First-principles data

| Crystal | Symmetry | System | Functional | Remark | Result | expt. |
|---|---|---|---|---|---|---|
| HgCaC₄N₄S₄ | I4̄ | - | vdW-DF3-opt1 | - | formation enthalpy -0.16 eV per atom | - |
| AlN | Fm3̄m | - | PET-OMAD-S+D3(BJ) (machine-learned potential) | - | κl,avg (300 K) 78.19 W/(m K); directionally averaged lattice thermal conductivity at 300 K without isotope scattering 78.27 W/(m K) | AlN (P63mc): thermal conductivity 170 W/(m K) (manufacturer's data) |
| LaSc₂N | R3̄m | - | MACE-MPA-0 (machine-learned potential) | - | atomic volume 20.3 Å^3/atom | - |
| Co₅Al₃ | Im3̄m | - | WC | doubtful: it includes the strain energy of another functional's geometry | formation enthalpy -0.40 eV per atom | - |
| KRb2BiF6 | R3 | - | DFT (PBEsol) | doubtful: the cell and its end members may not have kept one structure | mixing energy relative to Rb₃BiF₆ and K₃BiF₆ in the R3 structure 1.043 meV atom⁻¹ | - |
| CoNi₄Al₅ | P4/mmm | - | OFR2 | - | formation enthalpy -0.65 eV per atom | - |
| Ru₂CoAl₃ | P4/mmm | - | DFT (PBEsol) | - | lowest optical-branch frequency at the BZ center (negative for an imaginary mode) 134.3 cm^-1 | - |
| PdSb₂ | Pnnm | - | DFT (r2SCAN) | - | electron-phonon coupling constant λ 0.302; average distance an electron travels between collisions at 300 K 11.03 nm | - |
| AuPO₄ | C2/c | - | DFT (PBEsol) | - | lowest optical-branch frequency at the BZ center (negative for an imaginary mode) 95.30 cm^-1; κl,avg (300 K) 12.76 W/(m K); directionally averaged lattice thermal conductivity at 300 K without isotope scattering 12.77 W/(m K) | - |
| InGa₂N₂Sb | Cm | - | SG4 | doubtful | density of states within about 0.4 eV of the Fermi energy 0.168 states/eV per atom | - |
| BaAl₂O₄ | P6₃22 | uniaxial strain ∥ [11̄00]: -0.75% | DFT (r2SCAN) | - | atomic volume 14.8 Å^3/atom | unstrained BaAl2O4 (P6322): volume 14.82 Å³/atom (diffraction) |
| Zn₂AgGa | P4/mmm | - | DFT (LDA) | - | formation enthalpy 0.02 eV per atom | - |